First-principles data

Q: What does PBE give for LaYAl₂O₆ [R32] (biaxial ε_∥ = -1.6%, (0001) plane)?
A: The cell parameter a is 5.277 Å, the c is 13.10 Å, the ρ is 5.956 g cm⁻³, the nearest-neighbor distance averaged over all atoms is 1.984 Å, the distance from aluminum to the closest atom in its first coordination shell is 1.889 Å and the maximum first-shell Al–neighbour separation r_max is 1.911 Å.

Q: What does SevenNet-l3i5 (machine-learned potential) give for B2 VRu [Pm-3m] (+1% biaxial strain in the (001) plane)?
A: The volume per atom is 14 Å^3/atom.
In experiments on unstrained VRu (Pm-3m), the volume is 13.50 Å³/atom (diffraction).

Q: What does GW (G0W0 from PBE) give for Janus SnSSe (biaxial ε_∥ = -1.2%, (0001) plane)?
A: The theoretical bandgap energy is 1.3 eV.
As measured, SnSSe (alloy, P-3m1) has a band gap of 1.59 eV (nanostructure, diffuse reflectance).

Task: estimate the PBEsol result for SiNiGe [P6₃/mmc].
Answer: volume per atom 14 Å^3/atom

Task: estimate the PET-OMAD-S+D3(BJ) (machine-learned potential) result for S [P3221] (remark: doubtful: it relaxed to a cell whose proportions differ from the given one's by over 8%).
Answer: volume per atom 20 Å^3/atom
Experimentally, S (Fddd) has a volume of 26.15 Å³/atom (293 K, diffraction).

Task: estimate the vdW-DF-C09 result for Ba₄SbNbS₈ [C2/m] (remark: doubtful: it includes the strain energy of another functional's geometry).
Answer: E_form -1.8 eV per atom

Q: What does PBE give for La₄BiSb₃ [Pm3̄m] ([001] axis strained uniaxially by -0.75%)?
A: The volume per atom is 35 Å^3/atom.

Task: estimate the PBE result for MgCo₂O₄ [Pmmn] (biaxial ε_∥ = -3.6%, (100) plane).
Answer: electron band mass 1.13 m_0

Task: estimate the MACE-MPA-0 (machine-learned potential) result for CsGeBrI2 [Cm].
Answer: bulk elastic modulus 11 GPa

Task: estimate the PBEsol result for Hf₃ZrO₈ [P1] (+1.5% equibiaxial strain in (001), other strain components zero).
Answer: nearest-neighbor distance averaged over all atoms 2.073 Å, distance from hafnium to the closest atom in its first coordination shell 2.040 Å and maximum first-shell Hf–neighbour separation r_max 2.260 Å

Task: estimate the PBE result for BaSb₂ [P2₁/m] ([010] axis strained uniaxially by +1.5%).
Answer: strain-induced change in total energy 1.323 meV per atom and uniaxial stress (tension positive) 0.739 GPa

Q: What does PBE give for LuTiO₃Cl [C2/m] (biaxial ε_∥ = -0.8%, (010) plane)?
A: The volume per atom is 15 Å^3/atom.

Task: estimate the PBE+D3(BJ) result for monoclinic InSe [C2/m].
Answer: harmonic average of the effective mass of holes over crystal directions 0.231 m_0
Experiment gives InSe (hexagonal) a hole mass of 0.5 m_e (in the basal plane).

Q: What does WC give for Zr₂SbN₂ [I4/mmm] (at a pressure of 2 GPa)?
A: The density of states within about 0.2 eV of the Fermi energy is 0.130 states/eV per atom.

Q: What does PBEsol give for NaCrSe2 [R-3m]?
A: The largest atomic spin magnetic moment is 2.967 Bohr magnetons.
Experimentally, it has an ordered moment of 2.3 μB (for Cr, neutron diffraction).

Q: What does LDA give for ZrCl₄ [P2/c] (at a pressure of 3 GPa)?
A: The electron band mass is 1.21 m_0.

Task: estimate the LDA result for Cr [Im-3m] (remark: doubtful).
Answer: volume per atom 11 Å^3/atom
As measured, it has a volume of 11.99 Å³/atom (diffraction).

Task: estimate the PBE result for BaHfO₂ [R3m].
Answer: volume per atom 20 Å^3/atom

Q: What does PBEsol give for Pb₃ZrTi₂O₉ [Pmm2] (biaxial ε_∥ = +2%, (100) plane) (remark: doubtful)?
A: The harmonic average of the effective mass of holes over crystal directions is 0.517 m_0.

Q: What does PBE give for KCuVN2 [P-4m2] (-1% uniaxial strain along [110])?
A: The net spin moment is 0.2 μB/atom.

Q: What does PBEsol give for V2CN [P-3m1] (-1% uniaxial strain along [0001])?
A: The theoretical bandgap energy is 0.0 eV.

Task: estimate the LDA result for HfZr₂Se₆ [Immm].
Answer: volume per atom 22 Å^3/atom

Task: estimate the GFN1-xTB (tight binding) result for a free-standing 2D crystal of NbS₂ (biaxial in-plane strain ε = +2%).
Answer: wavenumber of the lowest-lying optical phonon at the Brillouin zone centre (negative if imaginary) 174.3 cm⁻¹

Q: What does MACE-MPA-0 (machine-learned potential) give for LaFe₃Sn₂ [P6/mmm] (biaxial ε_∥ = +1.6%, (0001) plane)?
A: The volume per atom is 20 Å^3/atom.